First-principles data

- rhombohedral ordered AlP$_{0.5}$Sb$_{0.5}$ [R3m, rhombohedral], at a pressure of 8 GPa: GGA-PBEsol frequency of the lowest Γ-point optical mode (negative values denote imaginary frequencies) 47.91 cm-1
- tetragonal Co$_3$Mn [P4/mmm, tetragonal], under biaxial strain of +2% in the (001) plane, other dimensions fixed: r2SCAN+rVV10 net magnetization 2.27 μ_B/atom; vs measured: unstrained Co0.75Mn0.25 (alloy, Fm-3m): saturation moment per atom 0.5 μB (magnetisation)
- rock-salt HfN [Fm$\bar{3}$m, cubic], at a pressure of 3 GPa: GGA-PBEsol lattice parameter a 4.482 Å, ρ 14.20 g/cm3, ⟨d$_{NN}$⟩ 2.241 Å, shortest N nearest-neighbour distance 2.241 Å, longest center-to-vertex distance in the N coordination polyhedron 2.241 Å, relative change in volume ΔV/V$_0$ -1.016 %; vs measured: HfN (cubic, Fm-3m) at ambient pressure: a = 4.53 Å (298 K); HfN (fcc, Fm-3m) at ambient pressure: density 13.84 g/cm³ (theoretical density)
- hexagonal VTaN$_2$ [P$\bar{6}$m2, hexagonal]: GGA-PBE isotropic shear modulus μ (Hill approximation) 236.6 GPa, Young's modulus E in the Hill approximation 571.8 GPa, elastic stiffness coefficient c$_{11}$ 608.2 GPa, elastic stiffness coefficient c$_{12}$ 186.1 GPa, elastic stiffness coefficient c$_{13}$ 132.0 GPa, elastic stiffness coefficient c$_{33}$ 838.6 GPa
- monoclinic Al$_2$GaN$_2$P [P2$_1$, monoclinic]: GGA-PBE (remark: doubtful) hole effective mass (harmonic mean over directions) 0.484 m_0
- double perovskite TaGaSr$_2$O$_6$ [Fm$\bar{3}$m, cubic]: HSE06 hybrid DFT theoretical lowest direct bandgap 5.537 eV
- monoclinic Ta$_2$Y$_2$O$_9$ [C2/m, monoclinic]: MACE-MPA-0 (machine-learned potential) volume per atom 14.1 Å^3/atom
- PtHfSSe$_3$, two-dimensional crystal: GGA-PBE (remark: doubtful) ionization potential 5.38 eV
- rhombohedral LiAg$_4$F$_5$ [R$\bar{3}$m, rhombohedral]: WC (remark: doubtful) DOS within ~0.2 eV of E$_F$ 0.067 states/eV per atom
- tetragonal ordered Sn$_{0.5}$Ge$_{0.5}$O$_2$ [I4$_1$md, tetragonal]: GGA-PBE theoretical E$_{gap}$ 0.81 eV
- chalcopyrite InCuSe$_2$ [I$\bar{4}$2d, tetragonal]: PET-OMAD-S (machine-learned potential) E$_f$ -0.40 eV/atom; vs measured: formation enthalpy -200 kJ/mol
- SnSSe, sheet: RPBE (remark: doubtful) electron affinity 5.46 eV
- trigonal Y$_2$O$_3$ [P$\bar{3}$m1, trigonal], cell parameters taken from Gd$_2$O$_3$: HSE06 hybrid DFT theoretical E$_{gap}$ 5.57 eV; vs measured: unstrained Y2O3 (Ia-3): band gap 5.6 eV (approximate value)
- monoclinic Pt$_3$CoSi$_4$ [Pm, monoclinic]: PET-OMat-S (machine-learned potential) isotropic shear modulus μ (Hill approximation) 74.76 GPa, Young's modulus E in the Hill approximation 197.2 GPa, Voigt-Reuss-Hill Poisson ratio ν$_{VRH}$ 0.319, isotropic aggregate V$_P$ 5.070 km/s, isotropic aggregate V$_S$ 2.616 km/s, Debye characteristic temperature from elastic data 358.7 K
- monoclinic CSi$_{11}$ [C2, monoclinic]: r2SCAN+rVV10 volume per atom 18.0 Å^3/atom
- rhombohedral ZnSiN$_2$ [R3m, rhombohedral]: PET-OMat-S+D3(BJ) (machine-learned potential) E$_f$ -0.63 eV/atom